DFT results

| formula | space group | system | method | remark | maximum zone-center phonon frequency (no LO-TO splitting) [1/cm] | measured |
|---|---|---|---|---|---|---|
| PtRhCu2 | Cmmm | - | GGA-PBEsol | without LO-TO splitting | 263 | - |
| BeZn₄S₄Te | R3m, rhombohedral | - | r²SCAN | without LO-TO splitting | 592 | - |
| Co₂Sn₃Pb | Fmm2, orthorhombic | at a pressure of 4 GPa | r²SCAN | without LO-TO splitting | 226 | - |
| Rb₃CdH₅ | I4/mcm, tetragonal | - | GGA-PBEsol | without LO-TO splitting | 1434 | - |
| NiWF₆ | R3̄, rhombohedral | - | r²SCAN | without LO-TO splitting | 606 | - |
| In₅P₂As₂Sb | Imm2, orthorhombic | - | PET-OMAD-S (machine-learned potential) | without LO-TO splitting | 300 | - |
| AgCuZnSiSe4 | I-4 | -1% biaxial strain in the (100) plane | PET-MAD-S 1.6 (machine-learned potential) | without LO-TO splitting | 391 | - |
| Zn₄SeS₃Cl₄ | P1, triclinic | - | r²SCAN | without LO-TO splitting | 477 | - |
| LiHg₂BSe₄ | I4̄, tetragonal | - | GGA-PBEsol | without LO-TO splitting | 572 | - |
| Cs3RbS2 | P-4m2 | at 0.5 GPa | GGA-PBEsol | without LO-TO splitting | 183 | - |
| Li₂LaYSe₄ | P2/m, monoclinic | - | GGA-PBEsol | without LO-TO splitting | 259 | - |
| Cd₅S₃Te₂ | I4̄m2, tetragonal | - | Stillinger-Weber (force field) | without LO-TO splitting | 374 | - |
| cubic indium(III) nitride | - | -4.5% equibiaxial strain in (110), other strain components zero | r²SCAN | without LO-TO splitting | 542 | InN (F-43m): highest zone-centre phonon = 457 cm⁻¹ (film, Raman scattering) |
| ZrSn₂S₂Se₄ | P3m1, trigonal | uniaxially strained by +2.4% along [0001] | r2SCAN+D3(BJ) | without LO-TO splitting | 325 | - |
| SnSbAsO6 | P312 | - | MACE-MPA-0 (machine-learned potential) | without LO-TO splitting | 635 | - |
| AgSbS | C2/m, monoclinic | at a pressure of 1.5 GPa | PET-MAD-S 1.6+D3(BJ) (machine-learned potential) | without LO-TO splitting | 284 | - |